SiGe [P3m1] (-0.75% biaxial strain in the (0001) plane) was studied in DFT (PBEsol) (remark: without LO-TO splitting), where its ω_max(Γ) equals 471 cm^-1. In the lab, Si0.5Ge0.5 (diamond-type random alloy, Fd-3m) shows a highest zone-centre phonon of 490 cm⁻¹ (film, 300 K, Raman scattering). Sn2HgSeTe2 [P3m1, no. 156] was studied in PET-OMat-S (machine-learned potential) (remark: without LO-TO splitting), where its ω_max(Γ) equals 120 cm^-1. Within DFT (PBEsol), hexagonal close-packed yttrium (remark: without LO-TO splitting) is found to have an ω_max(Γ) of 158 cm^-1. Within PET-MAD-S 1.6+D3(BJ) (machine-learned potential), ordered Cd0.5Zn0.5F2 [Cmmm, no. 65] (at 6 GPa) (remark: without LO-TO splitting) is found to have an ω_max(Γ) of 552 cm^-1. wurtzite aluminum nitride (-2% uniaxial strain along [0001]) was studied in PBE+D2 (remark: without LO-TO splitting), where its ω_max(Γ) equals 739 cm^-1. In experiments on AlN (F-43m), the highest zone-centre phonon is 646 cm⁻¹ (film, infrared spectroscopic ellipsometry). Within DFT (PBEsol), stishovite (silicon dioxide) (remark: without LO-TO splitting) is found to have an ω_max(Γ) of 926 cm^-1. As measured, it has a highest zone-centre phonon of 967 cm⁻¹ (rutile (stishovite), Raman scattering). ordered In0.5Al0.5Sb [R3m, no. 160] (+1.5% biaxial strain in the (0001) plane, other dimensions held) was studied in DFT (PBEsol) (remark: without LO-TO splitting), where its ω_max(Γ) equals 300 cm^-1. Sn3Si2GeS12 [P1] was studied in SevenNet-0 (machine-learned potential) (remark: without LO-TO splitting), where its ω_max(Γ) equals 491 cm^-1. α-calcium fluoride (+3% uniaxial strain along [001], other dimensions held) was studied in DFT (PBEsol) (remark: without LO-TO splitting), where its ω_max(Γ) equals 314 cm^-1. Experimentally, unstrained CaF2 (fluorite, Fm-3m) has a highest zone-centre phonon of 320 cm⁻¹ (Raman spectroscopy). Within MACE-MPA-0 (machine-learned potential), TiSi2O6 [C222, no. 21] (at 4 GPa) (remark: without LO-TO splitting) is found to have an ω_max(Γ) of 1144 cm^-1. Within DFT (PBE), Pb2SnTiO6 [P4/mmm, no. 123] (remark: without LO-TO splitting) is found to have an ω_max(Γ) of 702 cm^-1. Within PET-MAD-S 1.6 (machine-learned potential), TaVSe5 [Pm, no. 6] (remark: without LO-TO splitting) is found to have an ω_max(Γ) of 358 cm^-1. Within MACE-MPA-0 (machine-learned potential), Hf2GeSiO8 [Cmm2, no. 35] (remark: without LO-TO splitting) is found to have an ω_max(Γ) of 829 cm^-1. Rh3Si2 [P-3m1, no. 164] was studied in MACE-MPA-0 (machine-learned potential) (remark: without LO-TO splitting), where its ω_max(Γ) equals 339 cm^-1. Within DFT (PBEsol), body-centered tetragonal zinc(II) oxide (remark: without LO-TO splitting) is found to have an ω_max(Γ) of 572 cm^-1. In experiments on ZnO (P63mc), the highest zone-centre phonon is 552 cm⁻¹ (the silent B1 mode, at 10 K, by inelastic neutron scattering, on a single crystal). Sr2ZrSnO6 [I4/m, no. 87] was studied in rigid-ion Morse (force field) (remark: without LO-TO splitting), where its ω_max(Γ) equals 903 cm^-1.